DFT results

crystal & space group & system & theory & remark & result & experiment \\
\hline
tetragonal AlCuLi4S4 & I-42m & - & DFT-PBE & - & E_form -1.06 eV/atom & - \\
In3GaP4 & Pm & - & DFT-HSE06 & - & E_form -0.36 eV/atom & - \\
hexagonal VMnMgTe3 & P-6m2 & - & PBEsol+DMFT at 600 K & - & magnetic-ion contribution to the states at the poorer edge of that gap 43 % & - \\
monoclinic Bi3LiO4F2 & Cm & treated as non-magnetic & DFT-r2SCAN & - & volume per atom 15.5 Å³ per atom & - \\
trigonal W2Ni5O12 & P-31m & - & r²SCAN+U & - & ρ 7.11 g/cm3 & - \\
hexagonal InAgLu & P-62m & treated as non-magnetic & DFT-r2SCAN & - & ρ 10.00 g/cm3; atomization energy per atom 3.63 eV/atom; Fermi-level density of states 0.282 per eV per atom & - \\
monoclinic OsKCs2O6 & C2/m & - & DFT-r2SCAN & - & volume per atom 18.9 Å³ per atom & - \\
orthorhombic RuSnTe & Pmn21 & - & DFT-r2SCAN & - & ρ 8.76 g/cm3; energy above the convex hull of competing phases 34 meV atom⁻¹ & - \\
LiSrAgTe2 & P3m1 & - & r²SCAN+rVV10 & - & ρ 5.30 g/cm3; energy above the convex hull of competing phases 7 meV atom⁻¹; atomization energy per atom 3.54 eV/atom & - \\
rhombohedral Fe3MgO6 & R3 & - & r²SCAN+U & - & maximum atomic magnetic moment μ_max 3.88 μB; magnetization 0.46 T; abs((N_↑ − N_↓)/(N_↑ + N_↓)) at EF 100 %; energy gain of the FM state over the most stable alternative spin configuration -121 meV per magnetic atom & - \\
monoclinic YLuCl6 & P21/c & - & r²SCAN+rVV10 & - & volume per atom 27.7 Å³ per atom & - \\
CsKFe2S4 & P2/c & - & DFT-r2SCAN & - & volume per atom 27.5 Å³ per atom & - \\
Rb2CuMnCl6 & P42/mnm & - & DFT-PBE & - & E_form -1.35 eV/atom & - \\
Rb2NdScSe4 & R-3m & - & r²SCAN+rVV10 & 4f moments left out & magnetic moment per atom 0.00 Bohr magnetons per atom & - \\
orthorhombic CrFe3O6 & Cmc21 & transition: Curie & r²SCAN+U fit to orders & - & Weiss constant from a fit to ordered spin states -1076 K & - \\
CoF4 & Cmce & - & DFT-r2SCAN & - & magnetic moment per atom 1.00 Bohr magnetons per atom & - \\
orthorhombic bismuth niobate & Cmc21 & - & DFT-HSE06 & - & calculated Eg^dir 3.92 eV & BiNbO4 (P-1): band gap = 3.36 eV (powder, diffuse reflectance) \\
hexagonal Ni3Sr2Li & P63/mmc & treated as non-magnetic & DFT-r2SCAN & - & calculated electronic band gap 0.00 eV & - \\
orthorhombic AlInEuS4 & Ama2 & - & r²SCAN+rVV10 & - & E_form -1.45 eV/atom & - \\
rhombohedral AlTlAs2O6 & R3 & - & r²SCAN+rVV10 & - & volume per atom 14.4 Å³ per atom & - \\
WP2 & Cmc21 & - & DFT-r2SCAN & - & volume per atom 14.8 Å³ per atom & volume = 14.64 Å³/atom (diffraction) \\
FePd3C & R-3m & - & DFT-r2SCAN & - & maximum atomic magnetic moment μ_max 3.48 μB; abs((N_↑ − N_↓)/(N_↑ + N_↓)) at EF 29 % & - \\
cubic Ni2MnLi & Fm-3m & - & DFT-r2SCAN & - & E_form -0.08 eV/atom & - \\
cubic OsReTiSi & F-43m & - & DFT-PBE & - & magnetic moment per atom 0.00 Bohr magnetons per atom & - \\
vacancy-ordered double perovskite PdCs2I6 & - & - & r²SCAN with spin-orbit coupling & - & energy gap from the r2SCAN meta-GGA with spin-orbit interaction 0.15 eV & - \\
orthorhombic PdK2ClF3 & Amm2 & - & G0W0 from HSE06 & - & lowest direct HSE06+G0W0 bandgap 5.54 eV; minimum direct gap minus fundamental gap (G0W0 on HSE06) 0.11 eV & - \\
rhombohedral NaBiB2O6 & R-3 & - & DD-r²SCANH with spin-orbit coupling & - & energy by which the lowest direct gap exceeds the band gap with the DD-r2SCANH functional 0.50 eV & - \\
triclinic Hf2NaAsS3 & P-1 & - & DFT-r2SCAN & - & volume per atom 23.7 Å³ per atom & - \\
orthorhombic BiAcTe & Pnma & - & DFT-r2SCAN & - & calculated electronic band gap 0.00 eV & - \\
cubic MgPbRb2F6 & Fm-3m & - & DFT-HSE06 & - & E_form -2.95 eV/atom & - \\
KTlAl2O4 & R-3m & - & DFT-r2SCAN & - & ρ 4.60 g/cm3; atomization energy per atom 5.21 eV/atom & - \\
orthorhombic Fe2Tl7F11 & Imm2 & - & r²SCAN+U & - & maximum atomic magnetic moment μ_max 3.42 μB; magnetization 0.00 T; energy gain of the FM state over the most stable alternative spin configuration -24 meV per magnetic atom & - \\